First-principles data

Crystal  Space group  Method  Remark  Result  experimental value
La2CrO5  Pnma, #62  r²SCAN+U  -  mean atomic volume 15.1 A^3/atom  -
CsB3O5  Fdd2, #43  r²SCAN  -  mean atomic volume 14.5 A^3/atom  CsB3O5 (P212121): volume 13.35 Å³/atom (diffraction)
KNa2MnH5  I4/mcm  r²SCAN  -  maximum local magnetic moment 3.35 μB; μ_0M_s 0.00 T; magnetic energy difference ΔE = E_other − E_FM (lowest-energy other order) -59 meV per magnetic atom  -
NaCo(CO3)2  R3, #146  HSE  -  computed min. direct gap 4.20 eV  -
Cs2CrO3S  C2/m  GGA-PBE  -  ΔE_f -1.77 eV/atom  -
BaSi2S5  R-3c, #167  r²SCAN  -  density ρ 2.90 g/cm3; energy relative to competing phases -28 meV/atom; cohesive energy of the solid 4.55 eV/atom  -
Cs3FeBr5  I4/mcm  GGA-PBE  -  density ρ 3.74 g/cm3; energy relative to competing phases 4 meV/atom; cohesive energy of the solid 2.94 eV/atom  -
LiNi3O4  Cmmm, #65  r²SCAN+U  the magnetic order is undecided  maximum local magnetic moment 1.67 μB; μ_0M_s 0.17 T; absolute DOS spin polarization at E_F 99 %; magnetic energy difference ΔE = E_other − E_FM (lowest-energy other order) -47 meV per magnetic atom  -
VNiB  Pnma, #62  r²SCAN  -  computed E_gap 0.00 eV  -
Sc5Ga3  I4/mcm, #140  r²SCAN  -  density ρ 4.33 g/cm3; energy relative to competing phases 18 meV/atom; cohesive energy of the solid 4.17 eV/atom; Fermi-level density of states 0.71 per eV per atom  -
Rb2CO2(C2O4)  P2/m, #10  r²SCAN  -  mean atomic volume 16.5 A^3/atom  -
VReBr6  R-3, #148  r²SCAN+U  -  maximum local magnetic moment 2.55 μB; μ_0M_s 0.00 T; magnetic energy difference ΔE = E_other − E_FM (lowest-energy other order) -23.6 meV per magnetic atom  -
YCoSn  F-43m, #216  r²SCAN  -  density ρ 6.43 g/cm3; energy relative to competing phases 184 meV/atom; cohesive energy of the solid 4.42 eV/atom; Fermi-level density of states 0.30 per eV per atom  -
CsPaTe3  P63/mmc, #194  r²SCAN+rVV10  -  mean atomic volume 42.2 A^3/atom  -
ZnIn2SiP4  I-42m, #121  r²SCAN+rVV10  -  magnetic moment per atom 0.00 Bohr magnetons per atom  -
NaV2O4  C2/c, #15  r²SCAN+U  the magnetic order is undecided  magnetic moment per atom 0.43 Bohr magnetons per atom  -